Simulation summary

[DFT (PBEsol)] Ge2Sn3 [R3m], +4.5% biaxial strain in the (0001) plane, other dimensions held: lowest zone-center optical phonon frequency (negative if imaginary) = 28.78 1/cm
[hybrid DFT (HSE06)] Ba2CuO3 [Immm]: density of states within about 0.2 eV of the Fermi energy = 0.089 states/eV per atom
[DFT (r2SCAN)] CdHg2In3Sb3Se3 [Cm]: crystal density = 6.220 g/cm³, average nearest-neighbour interatomic distance = 2.688 angstrom, cell length a = 7.849 angstrom, b-axis length = 13.60 angstrom, c-axis length = 7.756 angstrom, lattice angle β of the conventional cell = 109.7 °
[DFT (r2SCAN)] Pt2CuIn [P4/mmm]: V/N = 15 Å³ per atom
[MACE-MPA-0 (machine-learned potential)] cubic Ba2AlAsO6 [Fm-3m]: compression modulus = 156 GPa
[r2SCAN+SOC] CSi3Ge4 [P3m1]: V/N = 19 Å³ per atom
[DFT (PBEsol)] trigonal W5AlN6 [P3m1]: crystal density = 12.53 g/cm³, average nearest-neighbour interatomic distance = 1.943 angstrom, cell length a = 2.925 angstrom, c-axis length = 18.43 angstrom, average distance from the Al site to its 4 nearest neighbors = 1.835 angstrom
[DFT (PBEsol)] Mo2Co2PtNi [P4/mmm]: V/N = 13 Å³ per atom
[hybrid DFT (HSE06)] orthorhombic LaAuTe2 [Pnnm]: crystal density = 6.994 g/cm³, average nearest-neighbour interatomic distance = 2.767 angstrom, cell length a = 7.125 angstrom, b-axis length = 8.063 angstrom, c-axis length = 4.886 angstrom, first-shell ⟨d⟩ at the Te site = 2.610 angstrom
[BEEF-vdW] orthorhombic Ir2Ru [Immm]: V/N = 14 Å³ per atom
[DFT (r2SCAN)] orthorhombic Ag5Cu [Pmmm]: density of states within about 0.2 eV of the Fermi energy = 0.257 states/eV per atom, directionally averaged bare plasma frequency = 8.975 eV, bulk resistivity × MFP, directional mean = 8.513 10⁻¹⁶ Ω m²
[LAK] triclinic MgCdSn2P2As2 [P1], +3% strain along the [100] axis, no transverse cell relaxation: computed minimum direct band gap = 1.099 eV
[DFT (PBEsol)] Rh4NiPtAl6 [I4/mmm]: compression modulus = 201 GPa
[hybrid DFT (HSE06)] NiAs-type AuSn, uniaxial strain ∥ [11-20]: +0.5%: lowest zone-center optical phonon frequency (negative if imaginary) = 49.61 1/cm
[DFT-LDA] orthorhombic Al2Ga2P3As [Fmm2]: V/N = 20 Å³ per atom
[DFT (PBEsol)] rhombohedral AgErTe2 [R-3m]: net magnetization = 0.7 μB/atom
[AM05+SOC] cubic Sn7C [P-43m]: density of states within about 0.4 eV of the Fermi energy = 0.361 states/eV per atom, enthalpy of mixing ΔH_mix with respect to pure Fd-3m carbon and Fd-3m tin = 406.9 meV/atom
[DFT-LDA] monoclinic Zr4CN3 [P2/m]: computed band-gap energy = 0.0 eV
[DFT (PBEsol)] tetragonal MgAuZn2Se4 [I-42m]: lowest zone-center optical phonon frequency (negative if imaginary) = 36.64 1/cm
[DFT (r2SCAN)] Cs2Sn2Br5Cl [Pmc21]: crystal density = 4.243 g/cm³, average nearest-neighbour interatomic distance = 3.008 angstrom, cell length a = 4.457 angstrom, b-axis length = 17.00 angstrom, c-axis length = 9.693 angstrom, mean nearest-neighbour (NN) separation for bromine = 2.882 angstrom
[DFT (r2SCAN)] La3Bi6SbAs2 [C2/m]: cell length a = 12.58 angstrom, b-axis length = 6.619 angstrom, c-axis length = 8.491 angstrom, crystal density = 9.200 g/cm³, average nearest-neighbour interatomic distance = 3.244 angstrom, lattice angle β of the conventional cell = 97.55 °
[PET-MAD-S 1.6 (machine-learned potential)] SnPbAuBr7 [P1]: G_VRH = 7.92 GPa, E_VRH = 20.01 GPa, ν (Hill average) = 0.264, polycrystalline longitudinal elastic wave velocity vl = 2.103 km s⁻¹, polycrystalline shear wave velocity = 1.192 km s⁻¹, elastic-constant Debye temperature TD = 124.0 K
[DFT (r2SCAN)] tetragonal HfPt2Au [I4/mmm], (001) biaxial strain, ε = +1%: lowest zone-center optical phonon frequency (negative if imaginary) = 108.6 1/cm
[GFN1-xTB (tight binding)] tetragonal SnSi5 [I-4m2]: lowest zone-center optical phonon frequency (negative if imaginary) = 66.50 1/cm
[hybrid DFT (HSE06)] monoclinic Cu2Ga2Te3S [C2]: computed minimum direct band gap = 1.444 eV
[DFT (PBEsol)] tetragonal ZrAlC2 [P4/mmm]: intrinsic resistivity at 300 K = 25 μΩ-cm
[hybrid DFT (HSE06)] TaFe2Al [Fm-3m], on the lattice of VFe2Al: computed band-gap energy = 1.5 eV
[PET-MAD-S 1.6+D3(BJ) (machine-learned potential)] trigonal InSbCl6 [P312]: compression modulus = 12 GPa
[hybrid DFT (HSE06)] monoclinic MoPdSe4 [P21/c]: V/N = 19 Å³ per atom
[DFT (r2SCAN)] Bi2S3 [R-3c], +1.6% uniaxial strain along [0001]: V/N = 28 Å³ per atom; vs lab value: unstrained Bi2S3 (Pnma): volume 24.91 Å³/atom (diffraction)
[DFT (r2SCAN)] orthorhombic Ag3Cu5 [Cmmm]: density of states within about 0.4 eV of the Fermi energy = 0.282 states/eV per atom, ω_max(Γ) of the simulation cell = 214.2 1/cm
[DFT (PBEsol)] orthorhombic Bi2GeO5 [Cmc21], (001) biaxial strain, ε = +2%: lowest zone-center optical phonon frequency (negative if imaginary) = 47.82 1/cm, average ε∞ = 5.378, directionally averaged long-wavelength refractive index = 2.319